Q: What does DFT (r2SCAN) give for Na3Mn2O5 [No. 2]?
A: The largest atomic moment is 3.31 μB, the magnetisation is 0.00 T and the lead of parallel spins over the best other order is -4 meV per magnetic atom.

Task: estimate the DFT (r2SCAN) result for TaIr [No. 221].
Answer: volume 16.3 Å³ per atom
Measurements on TaIr (Pmma) find a volume of 15.47 Å³/atom (diffraction).

Task: estimate the DFT (r2SCAN) result for Na3TcCl6 [R-3].
Answer: volume 24.4 Å³ per atom

Task: estimate the DFT (r2SCAN) result for WCo [No. 123].
Answer: formation energy 0.13 eV per atom

Q: What does r2SCAN+rVV10 give for ScSeBr [No. 160]?
A: The density is 4.19 g/cm³, the energy above competing phases is 45 meV/atom and the cohesive energy is 4.72 eV/atom.

Q: What does the learned potential PET-OMATPES, at its own relaxed structure and not DFT's give for KV2SiO6 [No. 9]?
A: The volume in a learned potential, at its own relaxed structure is 12.28 Å³ per atom, the formation energy in a learned potential, at its own relaxed structures is -2.668 eV per atom and the energy above rivals in a learned potential, at its own relaxed structures is 19 meV per atom.

Task: estimate the PBEsol, on the structure from r2SCAN+U, of the electrons alone result for HgCr2O7 [R-3c].
Answer: refractive index in PBEsol 2.025 and birefringence in PBEsol 0.154

Task: estimate the DFT (r2SCAN) result for Li7GaSi2 [R3m].
Answer: density 1.97 g/cm³, energy above competing phases 65 meV/atom, cohesive energy 2.55 eV/atom and states at Fermi level 0.15 per eV per atom

Task: estimate the hybrid DFT (HSE06) result for Na2Mg(CO3)2 [R-3].
Answer: formation energy -1.95 eV per atom

Task: estimate the DFT (r2SCAN) result for ErMnC2 [No. 38].
Answer: density 8.28 g/cm³, energy above competing phases -3 meV/atom and states at Fermi level 0.31 per eV per atom

Task: estimate the r2SCAN+rVV10 result for CsLuCuSe3 [No. 63].
Answer: volume 27.6 Å³ per atom

Task: estimate the r2SCAN+U result for LaMn2AsF4 [No. 160].
Answer: formation energy -2.51 eV per atom

Q: What does DFT (r2SCAN) give for CsHoCdTe3 [No. 63] (remark: 4f levels left out)?
A: The computed band gap is 1.94 eV.

Q: What does r2SCAN+U+rVV10 give for CsCrBrCl2 [I4/mcm]?
A: The computed band gap is 0.11 eV.

Q: What does r2SCAN+U+rVV10 give for K2MnF5 [P4/mmm]?
A: The formation energy is -2.98 eV per atom.

Task: estimate the DFT (r2SCAN) result for ZnCoS2 [No. 122].
Answer: density 4.15 g/cm³, energy above competing phases 15 meV/atom and cohesive energy 3.76 eV/atom

Task: estimate the r2SCAN0 result for K3BF6 [No. 225].
Answer: computed band gap 10.18 eV

Task: estimate the DFT (r2SCAN) result for Sr3Ca2PtCd2 [No. 69].
Answer: formation energy -0.43 eV per atom

Q: What does HSE06+D3 give for AlOF [No. 59]?
A: The computed least direct gap is 7.81 eV, the density is 3.52 g/cm³ and the energy above competing phases is 81 meV/atom.

Task: estimate the DFT-PBE result for Ge5B2O13 [C2].
Answer: volume 28.9 Å³ per atom

Q: What does r2SCAN+rVV10 give for Ba2SrI6 [No. 174]?
A: The density is 5.14 g/cm³, the energy above competing phases is 19 meV/atom and the cohesive energy is 3.71 eV/atom.

Q: What does HSEsol give for LiIn3P2Te2 [P-4m2]?
A: The formation energy is -0.51 eV per atom.

Q: What does DFT (r2SCAN) give for Cs2Hg2O3 [No. 44]?
A: The formation energy is -0.88 eV per atom.

Task: estimate the hybrid DFT (HSE06) result for Li5CuS3 [No. 44].
Answer: volume 14.9 Å³ per atom

Q: What does HSEsol give for BaSbCl [P21/m] (no spin)?
A: The density is 5.31 g/cm³.

Q: What does DFT (r2SCAN) give for CaTl3 [No. 221]?
A: The formation energy is -0.29 eV per atom.

Q: What does DFT (r2SCAN) give for Li8GdAg [No. 99]?
A: The magnetic moment is 0.00 μB per atom.

Q: What does DFT-PBE give for PrPdSn [No. 62]?
A: The volume is 24.2 Å³ per atom.
Experimentally, PrPdSn (Pnma) has a volume of 23.26 Å³/atom (diffraction).

Task: estimate the DFT (r2SCAN) result for ThOF2 [No. 194].
Answer: formation energy -4.36 eV per atom
Experiment gives ThOF2 (phase not stated) a formation enthalpy of -401 kcal/mol (298 K).

Task: estimate the r2SCAN+rVV10 result for NbI2BrCl [No. 47].
Answer: computed band gap 0.18 eV

Q: What does DFT-PBE give for Mg2Hf2Ta2O11 [No. 12] (non-spin-polarized)?
A: The volume is 13.4 Å³ per atom.

Q: What does r2SCAN0 give for Rb2MgBeF6 [No. 225]?
A: The computed least direct gap is 11.39 eV, the density is 4.46 g/cm³ and the energy above competing phases is 202 meV/atom.